{"formula": "HgCd2Te3", "case": "(010) surface slab, approx. thickness: 14 Å, orientation: {110} (parent cubic basis)", "xc": "GGA-PBEsol", "calculated minimum direct energy gap [eV]": 0.797}
{"formula": "BaTiO3", "sg": "Amm2", "case": "Te substituting for Ti, 1 in 6", "xc": "MACE-MPA-0+D3(BJ) (machine-learned potential)", "substitutional energy [eV]": 6.67}
{"formula": "tetragonal Sc4Y", "sg": "I4/mmm", "case": "(110) facet, 9.3 Å thick layer", "xc": "rev-vdW-DF2", "work function φ [eV]": 2.94}
{"formula": "triclinic PdNF", "sg": "P-1", "case": "neutral fluorine vacancy defect (VF), 36-site supercell, all Δμ = 0 relative to the elemental phases", "xc": "HSE", "remark": "doubtful: it includes the strain energy of another functional's geometry", "ΔEf [eV]": 2.97}
{"formula": "cubic Pd3YS4", "sg": "Pm-3n", "case": "sulfur-site bromine (BrS), 1 of 16 replaced", "xc": "HSE", "density of electronic states g(E) within roughly 0.4 eV on either side of the Fermi level [states/eV per atom]": 0.249}
{"formula": "monoclinic In6NSbP2As2", "sg": "Cm", "xc": "MS-PBEl", "remark": "doubtful: it includes the strain energy of another functional's geometry", "ΔEf [eV per atom]": -0.02}
{"formula": "orthorhombic TiZrHf2Ge4O16", "sg": "Pmm2", "xc": "SevenNet-0 (machine-learned potential)", "G_VRH [GPa]": 92.32, "E_Hill [GPa]": 238.1, "maximum phonon frequency at Γ (simulation cell) [cm^-1]": 816.3, "HfTiGe2O8–HfZrGe2O8 mixing energy (Imm2 endmembers as reference) [meV/atom]": 4.303, "Poisson's ratio (Hill)": 0.290, "aggregate compressional wave velocity VP [km s⁻¹]": 6.924}
{"formula": "tetragonal silver tantalate", "xc": "MACE-MPA-0+D3(BJ) (machine-learned potential)", "ΔEf [eV per atom]": -2.16}
{"formula": "SrAu2AlSn", "sg": "P4/nmm", "xc": "SOGGA11", "remark": "doubtful", "density of electronic states g(E) within roughly 0.4 eV on either side of the Fermi level [states/eV per atom]": 0.411}
{"formula": "hexagonal In3ZrHf3", "sg": "P6_3/m", "xc": "GGA-PBEsol", "incompressibility [GPa]": 105}
{"formula": "trigonal Al6PdLa2", "sg": "P-3m1", "case": "(10-10) facet, 21.0 Å thick layer", "xc": "TASK", "density of electronic states g(E) within roughly 0.2 eV on either side of the Fermi level [states/eV per atom]": 0.490}
{"formula": "orthorhombic TaBa2RbO5", "sg": "Immm", "xc": "LDA", "remark": "doubtful: it includes the strain energy of another functional's geometry", "ΔEf [eV per atom]": -3.11}
{"formula": "monoclinic RuCuBr6", "sg": "C2/m", "case": "two-dimensional (2D) nanosheet, 2-layer-thick film", "xc": "LDA", "magnetic moment [μ_B/atom]": 0.18}
{"formula": "BaY2Ag3", "case": "(110) film, about 8 Å thick (on the ordered crystal's own axes), with Ca for the outermost Ba", "xc": "r²SCAN", "work function φ [eV]": 3.11}
{"formula": "AlB2-type hafnium diboride", "sg": "P6/mmm", "case": "boron-site bromine (BrB), 1 of 16 replaced", "xc": "LDA", "remark": "doubtful: the cell, or its vacuum, may be too small for this result", "density of electronic states g(E) within roughly 0.4 eV on either side of the Fermi level [states/eV per atom]": 0.200}
{"formula": "Mg3Y2Cu", "sg": "P63/mmc", "case": "(10-10) surface, 10.2 Å film", "xc": "GGA-PBEsol", "work function φ [eV]": 3.37}
{"formula": "Mg2Rh2Al", "sg": "P4/mbm", "xc": "SevenNet-l3i5 (machine-learned potential)", "G_VRH [GPa]": 35.10, "E_Hill [GPa]": 95.76, "elastic constant C11 [GPa]": 172.9, "elastic constant C12 [GPa]": 126.7, "elastic constant C13 [GPa]": 82.64, "elastic constant C33 [GPa]": 146.5}
{"formula": "ZnAl2Se4", "sg": "I-42m", "xc": "HSE", "calculated largest energy gap near the Fermi level [eV]": 3.091, "calculated energy of the lowest unoccupied state relative to the highest occupied state [eV]": 3.091, "lab value": "ZnAl2Se4 (I-4): band gap = 3.52 eV (13 K, optical energy gap)"}
{"formula": "monoclinic Zn3Cd3Se5Te", "sg": "Cm", "case": "neutral cadmium vacancy defect (VCd) (site 2 of 3), 36-site supercell, all Δμ = 0 relative to the elemental phases", "xc": "PET-OMat-S (machine-learned potential)", "ΔEf [eV]": 2.58}
{"formula": "tetragonal GaNa3I4", "sg": "I4/mmm", "case": "(100) facet, 16.0 Å thick layer", "xc": "HSE12", "remark": "doubtful: it includes the strain energy of another functional's geometry", "surface energy per unit area [J m-2]": 0.09}
{"formula": "rhombohedral Sn2CdAs2", "sg": "R-3m", "case": "(11-20) facet, 4.0 Å thick layer", "xc": "GGA-PBEsol", "surface energy per unit area [J m-2]": 0.55}
{"formula": "Ti3Ta2C4", "sg": "C2/m", "xc": "vdW-DF-C09", "density of electronic states g(E) within roughly 0.2 eV on either side of the Fermi level [states/eV per atom]": 0.324}
{"formula": "tetragonal NiRhSrSb2", "sg": "P4/nmm", "case": "(100) facet, 8.9 Å thick layer", "xc": "GGA-PBEsol", "work function φ [eV]": 3.93}
{"formula": "tetragonal GaAuCa2", "sg": "P4/mmm", "xc": "PET-OMat-S (machine-learned potential)", "volume per atom [Å3/atom]": 24.5}
{"formula": "orthorhombic Al2InAsSb2", "sg": "Imm2", "xc": "PET-OMat-S (machine-learned potential)", "remark": "without LO-TO splitting", "ω_max(Γ) [cm^-1]": 330}
{"formula": "VWGeSi3", "sg": "Amm2", "case": "Hf substituting for W, 1 in 6", "xc": "r²SCAN", "substitutional energy [eV]": 0.32}
{"formula": "tetragonal IrTi2Si2", "sg": "P4/mbm", "xc": "SevenNet-0 (machine-learned potential)", "volume per atom [Å3/atom]": 14.8}
{"formula": "InB5P3As3", "sg": "Cm", "case": "neutral In-on-As antisite (next to 2 B), 36-atom cell", "xc": "TPSS", "density of electronic states g(E) within roughly 0.4 eV on either side of the Fermi level [states/eV per atom]": 0.042}
{"formula": "monoclinic Sc3Y3P2As3Sb", "sg": "Cm", "xc": "r2SCAN+SOC", "calculated bandgap [eV]": 0.00}
{"formula": "monoclinic MgLiKO2", "sg": "C2/m", "case": "(100) facet, 9.3 Å thick layer", "xc": "r²SCAN", "E_vac − E_VBM [eV]": 4.57}
{"formula": "monoclinic Lu4Te3SO3", "sg": "C2", "xc": "r²SCAN", "volume per atom [Å3/atom]": 21.4}
{"formula": "trigonal AgScTe2", "sg": "P-3m1", "case": "(11-20) facet, 10.4 Å thick layer", "xc": "HSE", "surface energy per unit area [J m-2]": 0.46}